Simulation summary

formula; space group; case; functional; remark; result; measured
fct iron platinum; -; on the lattice of RuPt; r²SCAN+rVV10; -; "density of states within about 0.2 eV of the Fermi energy 0.589 states/eV per atom; mean magnitude of the group velocity on the Fermi surface 5.775 10⁵ m/s; spin polarization P close to the Fermi level -49.47 %; largest atomic spin magnetic moment 3.290 μ_B"; FePt (P4/mmm): ordered moment 2.8 μB (for Fe, by neutron diffraction, on a bulk sample)
Ag2RaSiS4; I-42m; -; r2SCAN meta-GGA; -; "crystallographic density Dx 5.215 g/cm^3; average distance from each atom to its closest neighbor 2.398 angstrom; a-axis lattice constant 6.774 angstrom; c lattice constant 8.299 angstrom; avg. NN distance at the Ag site (4 neighbors) 2.624 angstrom"; -
Ba2ZrGeO6; P4/mmm, #123; -; DFT (PBEsol); -; formation enthalpy -2.8 eV atom⁻¹; -
ZrAuCl6; P-1, #2; -2% biaxial strain in the (010) plane; HSE06+D3(BJ); -; average volume per atom 24 Å³ per atom; -
elemental bismuth-IV; -; -; DFT-LDA; -; average volume per atom 31 Å³ per atom; Bi (R-3m): volume 35.07 Å³/atom (78 K, diffraction)
KBaHgAs; F-43m, #216; -; DFT (PBEsol); doubtful; "average ε∞ 18.53; long-wavelength index of refraction (isotropic average) 4.305"; -
BeAgAuGeO4; I-4, #82; -; r2SCAN meta-GGA; doubtful: the cell and its end members may not have kept one structure; formation energy referenced to the I-4 phases of BeAg2GeO4 and BeAu2GeO4 -3.773 meV atom⁻¹; -
RhNi2Al3; P4/mmm, #123; -; DFT (PBEsol); -; average volume per atom 12 Å³ per atom; -
NaLi2BiI6; R3, #146; -; DFT (PBEsol); -; computed direct gap Eg,dir 2.672 eV; -
LaZrPd2; P4/mmm, #123; -; r²SCAN+SOC; doubtful; mean magnitude of the group velocity on the Fermi surface 3.890 10⁵ m/s; -
Ga2AlP2Sb; I-4m2; -; r2SCAN meta-GGA; -; "a-axis lattice constant 4.025 angstrom; c lattice constant 16.98 angstrom; crystallographic density Dx 4.226 g/cm^3; average distance from each atom to its closest neighbor 2.431 angstrom; minimum first-shell distance around Sb 2.587 angstrom; largest Sb–ligand distance in the first coordination shell 2.587 angstrom"; -
In2AlAs2N; Imm2; -; HSE06 hybrid DFT; doubtful: it includes the strain energy of another functional's geometry; formation enthalpy -0.2 eV atom⁻¹; -
Rb2MgGeO4; I-4; -; optPBE-vdW; -; B0 57 GPa; -
Cs2PdF6; P-3m1, #164; at 5 GPa; DFT (PBEsol); without LO-TO splitting; highest-frequency Γ mode without LO–TO splitting 592 cm-1; -
BaZnSi; P-6m2, #187; -; HSE06 hybrid DFT; -; average volume per atom 27 Å³ per atom; BaZnSi (P63/mmc): volume 26.90 Å³/atom (diffraction)
CrB3; R-3m, #166; -; DFT-LDA; -; formation enthalpy -0.3 eV atom⁻¹; -